Calculations on skippenite (Bi2Se2Te) (R-3m) with DFT (LDA) yield a cell volume per atom of 29.0 Å³ per atom. When it is measured, the volume is 29.43 Å³/atom (diffraction). Calculations on the (110) zinc-blende InP surface (F-43m) (8.4 Å film) with HSE06@PBE yield an electron affinity (EA) of 3.84 eV. As measured, it has an electron affinity of 4.38 eV (single crystal, (110) face, photoelectric threshold minus gap). With DFT-PBE, we obtain for KCd4P3 (potassium cadmium phosphide) (R-3m) (under -3% of biaxial strain in the (0001) plane) a theoretical occupied-unoccupied gap of 0.109 eV. Calculations on Al5P4As (Cm) with DFT-PBEsol (remark: doubtful: it relaxed to a cell whose proportions differ from the given one's by over 8%) yield a theoretical maximum gap around the Fermi energy of 1.287 eV and a theoretical occupied-unoccupied gap of 1.287 eV. With DFT-PBEsol, we obtain for the (001) orthorhombic BaI2 surface (Pnma) (10.6 Å film) an ionization energy of 6.62 eV. Calculations on Sn on the P site (next to 1 Al and 3 Ga) in Ga2AlP2Sb (P3m1) (1 in 8) with MACE-MPA-0+D3(BJ) (machine-learned potential) yield a substitution energy of 1.34 eV. Calculations on the (111) intermetallic Ti3Ag surface (Pm-3m) (11.7 Å film) with DFT-PBEsol yield a nearest-neighbor distance averaged over all atoms of 2.803 angstrom, a geometric slab thickness excluding atomic radii of 9.320 angstrom and a shortest nearest-neighbor distance of 2.784 angstrom. Calculations on ZnSiO3 ilmenite with DFT-PBEsol yield a theoretical VBM–CBM gap of 3.85 eV. With r²SCAN0, we obtain for MgCo2S4 (magnesium cobalt sulfide) (Fd-3m) a theoretical maximum gap around the Fermi energy of 2.827 eV and a theoretical occupied-unoccupied gap of 2.827 eV. Calculations on W on the Zr site in Hf3Zr2N5 (hafnium zirconium nitride) (C2/m) (1 in 6) with DFT-PBE yield an average DOS within approximately ±0.4 eV of the Fermi level of 0.305 states/eV per atom. Calculations on a 2D sheet of ZrSn3S8 (zirconium tin sulfide) (P2/m) (2 layers) with r²SCAN+D3(BJ) yield an electron affinity (EA) of 5.86 eV. Calculations on a 2D sheet of MoReS4 (molybdenum rhenium sulfide) (C2/m) (2 layers) with PBE+D3(BJ) yield an average DOS within approximately ±0.2 eV of the Fermi level of 0.455 states/eV per atom. With DFT-PBE, we obtain for a neutral O monovacancy in KCaCO3F (P-6m2) (28-atom cell, from the pure elements) an E_form of 4.56 eV. With DFT-r2SCAN, we obtain for a neutral Si monovacancy (4-fold site) in GeSi5N8 (R-3m) (28-atom cell) a net spin magnetization integrated over the cell of 2 μ_B and a max. atomic spin moment ms of 0.514 μ_B. Calculations on Ga on the Sn site in TiSnS2Te2 (P3m1) (1 in 4) with r²SCAN+D3(BJ) (remark: doubtful) yield an average DOS within approximately ±0.4 eV of the Fermi level of 0.333 states/eV per atom. Calculations on a 2D sheet of As2Se3 with DFT-PBE yield a formation energy of -0.11 eV atom⁻¹. With PET-OMAD-S (machine-learned potential), we obtain for the (11-20) Al2PAs surface (R3m) (6.0 Å film) a specific surface energy of 0.93 J/m2. With PET-OMat-S (machine-learned potential), we obtain for the (101) surface of LaFe2Si2 (I4/mmm) (15.0 Å film) a specific surface energy of 1.72 J/m2. Calculations on the (110) surface of zinc-blende AlAs (F-43m) (6.1 Å film) with PBE+D3(BJ) yield an electron affinity (EA) of 5.04 eV. In the lab, AlAs (F-43m) shows an electron affinity of 3.5 eV (approximate value). Calculations on MnBi (P63/mmc) with DFT-PBEsol yield a cell volume per atom of 21.9 Å³ per atom. When MnBi (P63/mmc) is measured, the volume is 24.50 Å³/atom (diffraction). With optB88-vdW, we obtain for the (0001) alpha-quartz SiO2 surface (P3_121) (7.4 Å film) an ionization energy of 8.68 eV. In the lab, SiO2 (amorphous) shows an ionisation energy of 9.4 eV. Calculations on P on the Te site in MoSeTe (P-6m2) (1 in 8) with PBE+D3(BJ) yield a unit-cell parameter a of 3.366 angstrom, a unit-cell parameter c of 13.07 angstrom, an average distance from the dopant site to its 3 nearest neighbors of 2.381 angstrom and a ΔV_atom/V_atom of -2.072 %. With MS2, we obtain for the (110) 3C-SiC surface (9.3 Å film, hydrogen-capped) an ionization energy of 5.33 eV. With SevenNet-l3i5 (machine-learned potential), we obtain for the (100) surface of SnSi3 (tin silicide) (P2/m) (22.8 Å film, hydrogen-capped) a surface energy γ relative to the bulk crystal and gas-phase H2 of 0.194 J/m2.